Calculated properties

TlLaSe2 (No. 166) was studied in hybrid DFT (HSE06), where its calculated least direct gap equals 2.72 eV and its calculated band gap with spin-orbit coupling equals 2.17 eV.
Within hybrid DFT (HSE06), AlSnF5 (No. 71) is found to have a calculated least direct gap of 5.38 eV.
K2Ca2Si2O7 (No. 194) was studied in hybrid DFT (HSE06), where its calculated least direct gap equals 4.40 eV.
Within r²SCANh, Na2ZnGeO4 (Pc) is found to have a calculated least direct gap of 4.35 eV, a calculated band gap with spin-orbit coupling of 4.26 eV, a density of 3.92 g/cm³ and an energy above competing phases of -21 meV/atom.
As measured, NiWO4 (P2/c) has a smallest direct gap of 3.0 eV (nanostructure, UV-Vis-NIR absorbance). wolframite-type NiWO4 was studied in r²SCANh, where its calculated least direct gap equals 3.68 eV, its density equals 8.02 g/cm³ and its energy above competing phases equals -66 meV/atom.
Within r²SCAN+U, Mg3Nb2O8 (C2/c) is found to have a calculated least direct gap of 4.45 eV and a calculated band gap with spin-orbit coupling of 4.33 eV.
In experiments on Cd0.2Zn0.8Se (alloy, zincblende, F-43m), the band gap is 2.37 eV (film, 300 K, spectroscopic ellipsometry). Within hybrid DFT (HSE06), CdZn4Se5 (No. 119) is found to have a calculated least direct gap of 2.11 eV.
In the lab, Ag2GeS3 (Cmc21) shows a smallest direct gap of 2.13 eV (powder, UV-vis diffuse reflectance). Within hybrid DFT (HSE06), Ag2GeS3 (No. 36) is found to have a calculated least direct gap of 1.83 eV.
Within hybrid DFT (HSE06), Dy2O2(CO3) (No. 63) (remark: 4f levels left out) is found to have a calculated least direct gap of 6.04 eV.
Within hybrid DFT (HSE06), Bi2TiO5 (No. 36) is found to have a calculated least direct gap of 3.90 eV, a density of 7.07 g/cm³ and an energy above competing phases of -8 meV/atom.
AgZnGaS3 (No. 8) was studied in hybrid DFT (HSE06), where its calculated least direct gap equals 2.03 eV.
When MgSiO3 (enstatite, Pbca) is measured, the band gap is 8.8 eV (300 K, normal-incidence specular reflectance). HT-clinoenstatite MgSiO3 was studied in hybrid DFT (HSE06), where its calculated least direct gap equals 6.73 eV.